First-principles data

According to vdW-DF3-opt1, Zn4BeSe2Te3 in Cm, #8 has a computed Eg^dir of 1.087 eV. At the r2SCAN level, NbTl2NaSe4 in I-42m, #121 shows a computed Eg^dir of 2.094 eV. According to r²SCAN+D3(BJ), CsTaOBrF3 in P1 has a computed Eg^dir of 3.610 eV. Measurements on unstrained ZrO2 (monoclinic, P21/c) find a smallest direct gap of 5.3 eV (electron energy loss spectroscopy). According to LDA, anatase-type ZrO2 ((110)-plane biaxial strain: +2.4%) has a computed Eg^dir of 3.955 eV. At the TASK level, ordered Ba0.5Sr0.5SnN2 in I-4, #82 (uniaxial [110] strain of -1%) shows a computed Eg^dir of 2.430 eV. At the HISS level, LaYMo2N6 in Amm2 (-0.75% biaxial strain in the (010) plane) shows a computed Eg^dir of 2.271 eV. According to HSE06, Ga4PAs2Sb in P-42m has a computed Eg^dir of 0.921 eV and a harmonic mean of the directional hole effective masses of 0.145 m₀. According to PBEsol, ordered Mg0.2Zn0.8Se0.2Te0.8 in R3m, #160 (under 2 GPa pressure) has a computed Eg^dir of 0.807 eV. At the DD-r²SCANH level, TiRaO3 in Pm-3m, #221 (at the lattice parameters of RaHfO3) shows a computed Eg^dir of 3.007 eV. At the LDA level, TlCuGeS4 in I-4, #82 shows a computed Eg^dir of 0.604 eV. At the HSE06 level, Rb3AuBr2 in Immm (on the lattice of Rb3AuI2) shows a computed Eg^dir of 3.878 eV. At the r²SCAN+D3(BJ)-ATM level, Ba2Cu2STeSe in Cm (+2% biaxial strain in the (001) plane) shows a computed Eg^dir of 1.204 eV.